Simulation summary

InGa3AlSb5 (Imm2), (001)-plane biaxial strain: +2.4% by PBE => calculated E_gap 0.00 eV
WMoSe3Te (P3m1), (0001)-plane biaxial strain: -2.4% by r2SCAN+D3(BJ) => a-axis length 3.276 angstrom, unit-cell edge length c 26.92 angstrom, volumetric mass density 8.550 g/cm³, average nearest-neighbor distance 2.549 angstrom, shortest bond length from Mo to its first coordination sphere 2.512 angstrom, longest Mo–X distance (X = first-shell neighbor) 2.689 angstrom
SrNi2Ge2 (I4/mmm) by PBE => near-Fermi-level density of states (DOS, window half-width ≈ 0.2 eV) 0.627 states/eV per atom
CdMnSe2 (P3m1) by HSE06 => calculated E_gap 1.50 eV
ordered AlSb0.5As0.5 (P-4m2), at the lattice parameters of Ga2SbAs by LDA => calculated E_gap 0.74 eV
ordered W0.5Mo0.5 (Cmmm) by AM05 (remark: doubtful) => ⟨v_F⟩ 7.991 10⁵ m/s
ThHg2 (P63/mmc), (10-10)-plane biaxial strain: -1.2% by r²SCAN => volume 25.6 Å^3/atom [observed: unstrained ThHg2 (P63/mmc): volume 25.12 Å³/atom (diffraction)]
TaNb5C2N4 (C2/m), (010)-plane biaxial strain: -1.6% by r²SCAN => longest C–X distance (X = first-shell neighbor) 2.182 angstrom, strain perpendicular to the (010) plane 1.215 %
CrTiNbN3 (P3m1) by r²SCAN (remark: doubtful) => near-Fermi-level density of states (DOS, window half-width ≈ 0.4 eV) 0.789 states/eV per atom
InCu3O2 (Cmme) by MACE-MPA-0 (machine-learned potential) => volume 15.8 Å^3/atom
ordered Sn0.5Si0.5O2 (P21/c), (001)-plane biaxial strain: +1.2% by HSE06@PBE => calculated min. direct gap 3.926 eV
TiO2 (P3221), (0001)-plane biaxial strain: +0.8% by LAK => volume 20.2 Å^3/atom [observed: unstrained TiO2 (P42/mnm): volume 10.41 Å³/atom (diffraction)]
Ru5Si3 (Pbam), (001)-plane biaxial strain: +0.8% by PET-OMat-S (machine-learned potential) => ΔE vs. the undeformed cell 1.680 meV per atom, direction-averaged in-plane stress σ_ip (positive for tension) 2.487 GPa
AgAu2Sb2 (I4/mmm) by PET-MAD-S 1.6 (machine-learned potential) => volume 23.0 Å^3/atom
Ge2SbGaS5 (P3m1) by rev-vdW-DF2 => E_form -0.42 eV per atom
TaSnS2Se2, atomically thin sheet by rSCAN => near-Fermi-level density of states (DOS, window half-width ≈ 0.2 eV) 0.402 states/eV per atom